{"formula": "ordered AlSe0.5S0.5", "case": "neutral vacant Al site (Va_Al) (next to 1 Al and 3 Se) in a sheet, calculated in a cell of 36 atoms", "xc": "DFT-HSE06", "theoretical widest gap near the Fermi level [eV]": 2.064, "theoretical gap between filled and empty levels [eV]": 0.147, "net spin moment of the cell [μB]": 1, "largest spin moment on one atom [μB]": 0.084}
{"formula": "orthorhombic ordered W0.75Mo0.25S2", "sg": "Imm2", "measured": "W0.75Mo0.25S2 (alloy, P63/mmc): optical gap 1.9 eV (1 layer, reflectance contrast at room temperature)", "xc": "DFT-PBE", "theoretical widest gap near the Fermi level [eV]": 0.835, "theoretical gap between filled and empty levels [eV]": 0.835}
{"formula": "tetragonal ZnCd2Te3", "sg": "I-4m2", "xc": "PBE0", "theoretical widest gap near the Fermi level [eV]": 2.503, "theoretical gap between filled and empty levels [eV]": 2.503}
{"formula": "tetragonal TaAsO5", "sg": "P4/nmm", "xc": "r2SCAN0", "theoretical widest gap near the Fermi level [eV]": 6.201, "theoretical gap between filled and empty levels [eV]": 6.201}